Sr2MnMoO6 (P2_1/c, monoclinic) / r2SCAN+U / highest mode slope: 3.5 cm-1/GPa / highest mode Gruneisen parameter: 0.63 / least Gruneisen parameter of modes from 50 cm-1: -0.08 / bulk modulus: 136 GPa
Zn2(SeO3)F2 (Pnma, orthorhombic) / r²SCAN / highest mode slope: 3.9 cm-1/GPa / highest mode Gruneisen parameter: 0.37 / least Gruneisen parameter of modes from 50 cm-1: 0.1 / bulk modulus: 80 GPa
AgBS2 (R3c, rhombohedral) / r²SCAN / highest mode slope: 6.9 cm-1/GPa / highest mode Gruneisen parameter: 0.20 / least Gruneisen parameter of modes from 50 cm-1: -0.61 / bulk modulus: 27 GPa
Heusler Ru2MnSi (Fm-3m, cubic) / r²SCAN / highest mode slope: 2.6 cm-1/GPa / highest mode Gruneisen parameter: 2.19 / least Gruneisen parameter of modes from 50 cm-1: 1.9 / bulk modulus: 257 GPa
CaFe2O4-type BaGd2O4 / r²SCAN / highest mode slope: 5.3 cm-1/GPa / highest mode Gruneisen parameter: 1.09 / least Gruneisen parameter of modes from 50 cm-1: -0.2 / bulk modulus: 115 GPa
Y5Ir3 (P4/ncc, tetragonal) / r²SCAN / highest mode slope: 2.8 cm-1/GPa / highest mode Gruneisen parameter: 1.08 / least Gruneisen parameter of modes from 50 cm-1: 0.5 / bulk modulus: 88 GPa
Ca3ZnGe5O14 (P321) / r²SCAN / highest mode slope: 4.1 cm-1/GPa / highest mode Gruneisen parameter: 0.50 / least Gruneisen parameter of modes from 50 cm-1: -5.0 / bulk modulus: 102 GPa
AgMgInSe3 (Cm, monoclinic) / r2SCAN+rVV10 / highest mode slope: 9.2 cm-1/GPa / highest mode Gruneisen parameter: 1.58 / least Gruneisen parameter of modes from 50 cm-1: -2.0 / bulk modulus: 52 GPa
Zr4Pd2N (Fd-3m, cubic) / r²SCAN / highest mode slope: 4.6 cm-1/GPa / highest mode Gruneisen parameter: 1.61 / least Gruneisen parameter of modes from 50 cm-1: -0.5 / bulk modulus: 164 GPa
LaNiIn (P-62m, hexagonal) / r²SCAN / highest mode slope: 5.0 cm-1/GPa / highest mode Gruneisen parameter: 2.12 / least Gruneisen parameter of modes from 50 cm-1: 1.3 / bulk modulus: 76 GPa
ZrSe2 (R-3m, rhombohedral) / r2SCAN+rVV10 / highest mode slope: 1.9 cm-1/GPa / highest mode Gruneisen parameter: 0.20 / least Gruneisen parameter of modes from 50 cm-1: 0.2 / bulk modulus: 27 GPa
DyCo3B2 (P6/mmm) / r²SCAN / highest mode slope: 5.6 cm-1/GPa / highest mode Gruneisen parameter: 1.94 / least Gruneisen parameter of modes from 50 cm-1: 0.6 / bulk modulus: 209 GPa
guanajuatite (Bi2Se3) / r2SCAN+rVV10 / highest mode slope: 0.0 cm-1/GPa / highest mode Gruneisen parameter: 0.00 / least Gruneisen parameter of modes from 50 cm-1: -0.9 / bulk modulus: 28 GPa [experiment: Bi2Se3 (R-3m): bulk modulus 32.9 GPa (powder, equation-of-state fit)]
NiCu (P63/mmc) / r²SCAN / highest mode slope: 3.5 cm-1/GPa / highest mode Gruneisen parameter: 2.29 / least Gruneisen parameter of modes from 50 cm-1: 1.6 / bulk modulus: 192 GPa
La5V2O12 (C2, monoclinic) / r2SCAN+U / highest mode slope: -0.8 cm-1/GPa / highest mode Gruneisen parameter: -0.14 / least Gruneisen parameter of modes from 50 cm-1: -0.19 / bulk modulus: 127 GPa
Hf6CoGa2 (P-62m, hexagonal) / r²SCAN / highest mode slope: 1.9 cm-1/GPa / highest mode Gruneisen parameter: 1.09 / least Gruneisen parameter of modes from 50 cm-1: 0.5 / bulk modulus: 127 GPa
GeF2 (P2_12_12_1, orthorhombic) / r2SCAN+rVV10 / highest mode slope: -6.3 cm-1/GPa / highest mode Gruneisen parameter: -0.21 / least Gruneisen parameter of modes from 50 cm-1: -0.4 / bulk modulus: 18 GPa
Ti3Ta2C4 (C2/m) / r²SCAN / highest mode slope: 3.0 cm-1/GPa / highest mode Gruneisen parameter: 0.97 / least Gruneisen parameter of modes from 50 cm-1: 0.3 / bulk modulus: 232 GPa
Ca4CoO6 (R-3c, rhombohedral) / r2SCAN+U / highest mode slope: 5.5 cm-1/GPa / highest mode Gruneisen parameter: 1.16 / least Gruneisen parameter of modes from 50 cm-1: 0.92 / bulk modulus: 124 GPa
Y2Mo4O15 (P2_1/c, monoclinic) / r²SCAN / highest mode slope: 5.4 cm-1/GPa / highest mode Gruneisen parameter: 0.24 / least Gruneisen parameter of modes from 50 cm-1: -1.4 / bulk modulus: 43 GPa
tetragonal Nb5Ge3 / r²SCAN / highest mode slope: 2.6 cm-1/GPa / highest mode Gruneisen parameter: 1.58 / least Gruneisen parameter of modes from 50 cm-1: 1.2 / bulk modulus: 193 GPa
IrSbS (Pca2_1, orthorhombic) / r²SCAN / highest mode slope: 3.0 cm-1/GPa / highest mode Gruneisen parameter: 1.25 / least Gruneisen parameter of modes from 50 cm-1: 0.8 / bulk modulus: 153 GPa
Co4MnSe8 (F-43m, cubic) / r²SCAN / highest mode slope: 4.3 cm-1/GPa / highest mode Gruneisen parameter: 1.07 / least Gruneisen parameter of modes from 50 cm-1: -0.1 / bulk modulus: 67 GPa
Sr3Ga3Ge2TaO14 (P321, trigonal) / r²SCAN / highest mode slope: 4.8 cm-1/GPa / highest mode Gruneisen parameter: 0.59 / least Gruneisen parameter of modes from 50 cm-1: -1.3 / bulk modulus: 101 GPa
NiAl2O4 (P4122) / r2SCAN+U / highest mode slope: 4.8 cm-1/GPa / highest mode Gruneisen parameter: 1.35 / least Gruneisen parameter of modes from 50 cm-1: 0.34 / bulk modulus: 228 GPa
CrO3 (Ama2, orthorhombic) / r2SCAN+rVV10 / highest mode slope: 1.0 cm-1/GPa / highest mode Gruneisen parameter: 0.02 / least Gruneisen parameter of modes from 50 cm-1: -0.21 / bulk modulus: 20 GPa
A15 V3Au / r²SCAN (remark: In frozen waves, with the same functional and other k-points, the mode nearest to the one at 182 cm⁻¹ lies at 195, so that frequency is doubtful) / highest mode slope: 2.6 cm-1/GPa / highest mode Gruneisen parameter: 1.48 / least Gruneisen parameter of modes from 50 cm-1: 1.3 / bulk modulus: 159 GPa
SrAgBi (P63/mmc) / r2SCAN+rVV10 / highest mode slope: 5.1 cm-1/GPa / highest mode Gruneisen parameter: 1.40 / least Gruneisen parameter of modes from 50 cm-1: 1.1 / bulk modulus: 39 GPa
ZnGeAsP (I212121) / r²SCAN / highest mode slope: 6.3 cm-1/GPa / highest mode Gruneisen parameter: 1.34 / least Gruneisen parameter of modes from 50 cm-1: -0.9 / bulk modulus: 77 GPa
cinnabar-type HgSe (P3_221, trigonal) / r2SCAN+rVV10 / highest mode slope: -3.1 cm-1/GPa / highest mode Gruneisen parameter: -0.35 / least Gruneisen parameter of modes from 50 cm-1: -1.1 / bulk modulus: 25 GPa [experiment: HgSe (F-43m): bulk modulus 53.8 GPa]
YCo3O6 (C2/m, monoclinic) / r2SCAN+U / highest mode slope: 5.7 cm-1/GPa / highest mode Gruneisen parameter: 1.44 / least Gruneisen parameter of modes from 50 cm-1: 0.17 / bulk modulus: 169 GPa
Al2SnTe (I-42d, tetragonal) / r2SCAN+rVV10 / highest mode slope: 6.8 cm-1/GPa / highest mode Gruneisen parameter: 0.96 / least Gruneisen parameter of modes from 50 cm-1: -2.1 / bulk modulus: 48 GPa